At the LDA level, B2NP (P-6m2) shows a volume per atom of 11.8 Å3/atom. According to PET-OMat-S (machine-learned potential), AlAsGaSb (#160) (+1.6% biaxial strain in the (0001) plane) has an E(ε) − E(0) of 4.560 meV atom⁻¹ and an average in-plane stress (σ_xx + σ_yy)/2 (tensile > 0) of 1.673 GPa. At the PBE level, C3Ge2Pb5 (#160) (at 1 GPa) shows a volumetric change of -2.236 %. According to LDA, Hg2OI (C2/c) (+1.6% uniaxial strain along [100], other dimensions held) has an E(ε) − E(0) of 2.380 meV atom⁻¹ and an axial stress under uniaxial loading (tensile positive) of 1.932 GPa. According to r2SCAN, HfWO5 (Pmn21) (+2% biaxial strain in the (100) plane, other dimensions held) has a mean nearest-neighbour distance of 1.902 angstrom, a shortest center-to-vertex distance in the Hf coordination polyhedron of 2.000 angstrom and a maximum first-shell bond length around hafnium of 2.147 angstrom. At the PBEsol level, NiPdSi2 (#4) (at 8 GPa) shows a DOS at the Fermi level of 0.242 states/eV per atom. At the SevenNet-0 (machine-learned potential) level, LiAg3 (I4/mmm) (+0.5% biaxial strain in the (001) plane) shows a volume per atom of 17.4 Å3/atom. According to HSE06, MnZrO3 (R-3) has a calculated minimum vertical band gap of 4.436 eV and a max. atomic spin moment m_s of 4.550 Bohr magnetons. At the LDA level, AgBiSe2 (#123) (remark: doubtful) shows a mean Fermi speed of 3.723 10⁵ m/s. According to PET-MAD-S 1.6+D3(BJ) (machine-learned potential), Hf2S4Se2Zr (#156) (+1% biaxial strain in the (0001) plane) has a volume per atom of 23.7 Å3/atom. Measurements on BrLi (NaCl structure, Fm-3m) find a transverse speed of sound of 2.072 km/s (polycrystal, derived from elastic constants and density, VRH average). Measurements on BrLi (NaCl type, Fm-3m) find a Debye temperature of 267 K (298 K, diffraction, X-ray Debye-Waller factors). Measurements on BrLi (rock salt, Fm-3m) find a Poisson's ratio of 0.253 (295 K, Hill average of single-crystal elastic constants, ultrasonic pulse) and a longitudinal speed of sound of 3.624 km/s (295 K, Hill average of single-crystal elastic constants, ultrasonic pulse). At the PBEsol level, wurtzite BrLi shows an elastic stiffness coefficient c33 of 29.09 GPa, an elastic stiffness coefficient c44 of 6.13 GPa, a Poisson's ratio (Voigt–Reuss–Hill average) of 0.367, a v_L (polycrystal) of 3.134 km s⁻¹, a transverse elastic wave velocity in the polycrystal of 1.435 km s⁻¹ and an elastic Debye temperature θ_D of 165.8 K. According to MACE-MPA-0 (machine-learned potential), Hf3CrN4 (Pm-3m) has an arithmetic mean of the Voigt and Reuss shear moduli of 107.0 GPa, an isotropic Young's modulus in the Voigt–Reuss–Hill (VRH) scheme of 280.0 GPa, an elastic stiffness coefficient c11 of 418.7 GPa, an elastic stiffness coefficient c12 of 155.8 GPa, an elastic stiffness coefficient c44 of 93.21 GPa and a Poisson's ratio (Voigt–Reuss–Hill average) of 0.308. At the r2SCAN level, C3Si2 (#119) (-2.4% uniaxial strain along [001]) shows a lattice parameter a of 2.990 angstrom, a c-axis lattice parameter of 20.80 angstrom, a volumetric mass density of 3.292 g/cm^3, a mean nearest-neighbour distance of 1.810 angstrom, a shortest center-to-vertex distance in the Si coordination polyhedron of 1.843 angstrom and a maximum first-shell bond length around silicon of 1.848 angstrom. At the MACE-MPA-0 (machine-learned potential) level, GeSi3 (#8) (-0.75% uniaxial strain along [100]) shows an E(ε) − E(0) of 0.454 meV atom⁻¹ and an axial stress under uniaxial loading (tensile positive) of -0.918 GPa. Experimentally, CdS (F-43m) has a highest zone-centre phonon of 246 cm⁻¹ (film, 4.1 nm, 100 K, in situ resonant Raman). At the PBE level, wurtzite CdS (#186) (+3% biaxial strain in the (0001) plane) (remark: without LO-TO splitting) shows a maximum zone-center phonon frequency (no LO-TO splitting) of 275 cm^-1. At the MACE-MPA-0 (machine-learned potential) level, AlMoOs2 (#225) (on the lattice of MoFe2Al) shows a lowest optical phonon frequency at Γ (imaginary shown as negative) of 222.5 cm^-1. At the PBE level, AlGaSe3 (#12) shows a formation energy from the elements of -0.64 eV/atom. According to PBE+D3(BJ), B7N8Sc (#8) (+2% uniaxial strain along [010]) has a maximum first-shell bond length around boron of 1.659 angstrom and a mean lateral strain ε_lat of -0.374 %. Experiment gives NaNO3 (R-3c) a highest zone-centre phonon of 1384 cm⁻¹ (powder, film, micro-Raman). At the PBEsol level, nitratine (NaNO3) (R-3c) (+0.75% biaxial strain in the (0001) plane) (remark: without LO-TO splitting) shows a maximum zone-center phonon frequency (no LO-TO splitting) of 1411 cm^-1. When CrSb2 (loellingite, Pnnm) is measured, the density is 7.24 g/cm³. At the PBEsol level, CuAl2-type CrSb2 (#140) (spins ferromagnetic) shows a lattice parameter a of 6.415 angstrom, a c-axis lattice parameter of 5.659 angstrom, a volumetric mass density of 8.430 g/cm^3 and a mean nearest-neighbour distance of 2.795 angstrom. In the lab, Sn (Fd-3m) shows a C11 of 69.1 GPa (α (diamond cubic)), a C12 of 33 GPa (inelastic neutron scattering data) and a C44 of 36.2 GPa (inelastic neutron scattering). In the lab, Sn (I41/amd) shows a shear modulus of 19 GPa (single crystal) and a Young's modulus of 55 GPa (298 K). At the r2SCAN level, α-Sn (#227) shows an average DOS within approximately ±0.2 eV of the Fermi level of 0.029 states/eV per atom, an arithmetic mean of the Voigt and Reuss shear moduli of 25.16 GPa, an isotropic Young's modulus in the Voigt–Reuss–Hill (VRH) scheme of 63.29 GPa, an elastic stiffness coefficient c11 of 67.35 GPa, an elastic stiffness coefficient c12 of 31.59 GPa and an elastic stiffness coefficient c44 of 31.64 GPa. At the PBE level, CaCdHg6S8 (#111) (remark: doubtful: the gap is so narrow that the bands may be inverted) shows an electron effective mass m* of 0.04 m_0. According to rVV10, WMoSTe3 (P3m1) has a lattice parameter a of 3.492 angstrom, a c-axis lattice parameter of 13.81 angstrom, a volumetric mass density of 7.905 g/cm^3 and a mean nearest-neighbour distance of 2.664 angstrom. At the PET-MAD-S 1.6 (machine-learned potential) level, C5GeSi5Sn (#6) (remark: without LO-TO splitting) shows a maximum zone-center phonon frequency (no LO-TO splitting) of 810 cm^-1. At the PBE+D3(BJ)-ATM+SOC level, TaZr (#164) shows an average DOS within approximately ±0.2 eV of the Fermi level of 1.543 states/eV per atom and a mean Fermi speed of 2.683 10⁵ m/s. At the PBE level, LiNaSi2 (#15) shows a hole effective mass m_h* harmonically averaged over directions of 1.038 m_0. At the PBE level, BiLi2NbO6 (#146) (remark: doubtful) shows a hole effective mass m_h* harmonically averaged over directions of 8.531 m_0. According to SCAN, laitakarite (Bi4Se3) (remark: doubtful: it includes the strain energy of another functional's geometry) has a formation energy from the elements of -0.21 eV/atom. According to PBEsol, Ge3HfSi2 (#119) has a volumetric mass density of 5.353 g/cm^3, a mean nearest-neighbour distance of 2.443 angstrom, a lattice parameter a of 3.967 angstrom, a c-axis lattice parameter of 17.84 angstrom and a mean bond length between the Hf site and its 4 nearest neighbours of 2.626 angstrom. According to LDA, MnCoPdNi (Pmm2) (-3% biaxial strain in the (001) plane, other dimensions held) has a total magnetic moment per atom of 0.60 μB per atom. At the SevenNet-l3i5+D3(BJ) (machine-learned potential) level, FeS2Se2Zr2 (#8) (+0.5% biaxial strain in the (001) plane) shows a volume per atom of 19.9 Å3/atom. At the revPBE level, Hf3Mo3C4Si2 (P-3m1) (remark: doubtful: it includes the strain energy of another functional's geometry) shows a formation energy from the elements of -0.50 eV/atom.